At the GGA-PBEsol level, monoclinic C4 Si1 Ta2 Zr4 (space group C2/m) (P = 2 GPa) shows a density of states N(E) averaged over approximately EF ± 0.4 eV of 0.331 states/eV per atom.
According to r²SCAN, trigonal Ni12 Si7 Zr2 (space group P-3) (-1.2% equibiaxial strain in (11-20)) has a density of states N(E) averaged over approximately EF ± 0.4 eV of 0.489 states/eV per atom, a strain energy per atom of 3.357 meV per atom and a mean in-plane stress σ∥ (positive = tensile) of -3.629 GPa.
At the PBEsol+SOC level, orthorhombic Ge4 Mn1 (space group Fmmm) shows a density of states N(E) averaged over approximately EF ± 0.4 eV of 0.567 states/eV per atom, a largest atomic spin magnetic moment of 0.951 Bohr magnetons and a maximum on-site orbital magnetic moment (absolute value) of 0.028 Bohr magnetons.
According to rev-vdW-DF2, hexagonal Mo3 Se8 Ta1 (space group P-6m2) (-1.6% equibiaxial strain in (0001)) has a density of states N(E) averaged over approximately EF ± 0.4 eV of 0.250 states/eV per atom, a strain energy per atom of 7.239 meV per atom and a mean in-plane stress σ∥ (positive = tensile) of -3.458 GPa.
According to LDA, orthorhombic Mo1 Nb2 S8 Ta1 (space group Pmm2) has a density of states N(E) averaged over approximately EF ± 0.4 eV of 0.589 states/eV per atom.
At the GGA-PBEsol level, FeCo2Al3 (space group P4/mmm) shows a density of states N(E) averaged over approximately EF ± 0.4 eV of 0.662 states/eV per atom, a spin polarization P close to the Fermi level of -22.07 % and a largest atomic spin magnetic moment of 0.384 Bohr magnetons.
At the PBEsol+SOC level, orthorhombic B4 Fe1 Ni7 (space group Cmm2) (strained +4.5% in shear between [001] and [010]) shows a density of states N(E) averaged over approximately EF ± 0.4 eV of 0.706 states/eV per atom, a largest atomic spin magnetic moment of 1.636 Bohr magnetons and a maximum on-site orbital magnetic moment (absolute value) of 0.023 Bohr magnetons.
According to OFR2, ZrB12 (space group Fm-3m) (+1.2% biaxial strain in the (111) plane) has a density of states N(E) averaged over approximately EF ± 0.4 eV of 0.103 states/eV per atom, a strain energy per atom of 4.017 meV per atom and a mean in-plane stress σ∥ (positive = tensile) of 7.083 GPa.
According to SCAN, RuIrNi4Al2C (space group P4/mmm) has a density of states N(E) averaged over approximately EF ± 0.4 eV of 0.605 states/eV per atom.
At the r²SCAN level, orthorhombic Ag2 In1 Mg1 Sr12 (space group Cmmm) shows a density of states N(E) averaged over approximately EF ± 0.4 eV of 0.955 states/eV per atom.
At the GGA-PBEsol level, CuGa4MnSe8 (space group R3m) (+1.5% biaxial strain in the (0001) plane) shows a density of states N(E) averaged over approximately EF ± 0.4 eV of 0.290 states/eV per atom, a spin polarization P close to the Fermi level of -5.96 %, a largest atomic spin magnetic moment of 3.427 Bohr magnetons, a strain energy per atom of 3.741 meV per atom and a mean in-plane stress σ∥ (positive = tensile) of 1.964 GPa.
According to LDA, Nb2Pt3S6Se4 (space group P3m1) has a density of states N(E) averaged over approximately EF ± 0.4 eV of 0.315 states/eV per atom.
According to SOGGA, Ti3Re8Al (space group P3m1) (+3% biaxial strain in the (0001) plane, other dimensions held) (remark: doubtful: the average over energy may be far from the value at the Fermi level itself, and can even change the other way) has a density of states N(E) averaged over approximately EF ± 0.4 eV of 0.870 states/eV per atom.
At the rVV10 level, orthorhombic Nb2 Re1 S8 W1 (space group Pmm2) (Pmm2 configuration, 57% heteroatomic pairs) shows a density of states N(E) averaged over approximately EF ± 0.4 eV of 0.295 states/eV per atom and an E_rel (reference: Pmm2 ordering, 0% unlike pairs) of -95.38 meV per atom.
According to r²SCAN-L, trigonal Ba3 Cr1 O9 Ta2 (space group P-3m1) has a density of states N(E) averaged over approximately EF ± 0.4 eV of 0.148 states/eV per atom, a spin polarization P close to the Fermi level of -71.83 % and a largest atomic spin magnetic moment of 2.365 Bohr magnetons.
According to GFN1-xTB (tight binding), hexagonal Nb2 S8 Ta1 Zr1 (space group P-6m2) (remark: doubtful: it relaxed to a cell whose proportions differ from the given one's by over 8%) has a density of states N(E) averaged over approximately EF ± 0.4 eV of 0.856 states/eV per atom.
At the GGA-PBEsol level, Hf6MnAsP (space group P-6) (spins alternating (10-10) planes) shows a density of states N(E) averaged over approximately EF ± 0.4 eV of 0.806 states/eV per atom.
According to GGA-PBEsol, rhombohedral Ag1 Au5 Co1 (space group R3m) (spin-paired calculation) has a density of states N(E) averaged over approximately EF ± 0.4 eV of 0.869 states/eV per atom and a total energy with respect to the ferromagnetically initialised solution of 350.7 meV per Co atom.
According to HSE03, triclinic Cd2 Mg1 Y2 Zn2 (space group P-1) (P-1 configuration, 29% heteroatomic pairs) has a density of states N(E) averaged over approximately EF ± 0.4 eV of 0.521 states/eV per atom.
According to rev-vdW-DF2, rhombohedral As4 Te3 (space group R-3m) (-3% strain applied along the [0001] axis) (remark: doubtful: the k-mesh, or the interpolation on it, may be too coarse) has a density of states N(E) averaged over approximately EF ± 0.4 eV of 0.203 states/eV per atom.
At the GGA-PBEsol level, orthorhombic Fe1 Mn1 Ni2 (space group Pmm2) shows a density of states N(E) averaged over approximately EF ± 0.4 eV of 1.214 states/eV per atom, a spin polarization P close to the Fermi level of 20.73 %, a largest normal-mode wavenumber at the simulation cell's Brillouin-zone center of 309.4 1/cm, a largest atomic spin magnetic moment of 2.510 Bohr magnetons and a ΔE vs. Pmmm order of 57.49 meV per atom.
At the r²SCAN+SOC level, monoclinic Hf1 N5 Sc5 (space group C2/m) (P = 6 GPa) shows a density of states N(E) averaged over approximately EF ± 0.4 eV of 0.270 states/eV per atom.
At the HSE level, ZrCrAs (space group Pnma) shows a density of states N(E) averaged over approximately EF ± 0.4 eV of 0.268 states/eV per atom and a largest atomic spin magnetic moment of 3.498 Bohr magnetons.
At the GGA-PBEsol level, FeAu (space group R-3m) (spins alternating (0001) planes) shows a density of states N(E) averaged over approximately EF ± 0.4 eV of 1.027 states/eV per atom, a largest atomic spin magnetic moment of 2.810 Bohr magnetons and an energy difference E − E(FM start) of 28.70 meV per Fe atom. When FeAu (P4/mmm) is measured, the ordered moment is 2.5 μB (film, for Fe).
At the optB88-vdW+SOC level, CeNiAlSi3 (space group Cmcm) shows a density of states N(E) averaged over approximately EF ± 0.4 eV of 0.890 states/eV per atom.
According to LAK, orthorhombic Ag4 Mn1 Pd3 (space group Immm) (FM) has a density of states N(E) averaged over approximately EF ± 0.4 eV of 0.279 states/eV per atom, a spin polarization P close to the Fermi level of -14.17 % and a largest atomic spin magnetic moment of 4.250 Bohr magnetons.
According to r²SCAN, Sr3Pd7Cu2 (space group R-3m) (at 2.5 GPa) has a density of states N(E) averaged over approximately EF ± 0.4 eV of 0.371 states/eV per atom.
At the GFN1-xTB (tight binding) level, TiWS2Se2 (space group P-3m1) (remark: doubtful: it relaxed to a cell whose proportions differ from the given one's by over 8%) shows a density of states N(E) averaged over approximately EF ± 0.4 eV of 0.636 states/eV per atom.
At the GGA-PBEsol level, Ni2In (space group Pnma) (+1.5% uniaxial strain along [001]) shows a density of states N(E) averaged over approximately EF ± 0.4 eV of 0.784 states/eV per atom, a strain energy per atom of 1.391 meV per atom and a uniaxial stress (+ tensile, − compressive) of 2.215 GPa.
According to vdW-DF2, NbAu6Ni (space group P4/mmm) has a density of states N(E) averaged over approximately EF ± 0.4 eV of 1.454 states/eV per atom.
At the N12 level, orthorhombic Ag1 Cu12 Ge2 Ni1 (space group Imm2) shows a density of states N(E) averaged over approximately EF ± 0.4 eV of 0.318 states/eV per atom.
According to r²SCAN, tetragonal Fe2 Ga1 Hf2 Ir2 Tl1 (space group P-4m2) has a density of states N(E) averaged over approximately EF ± 0.4 eV of 0.403 states/eV per atom.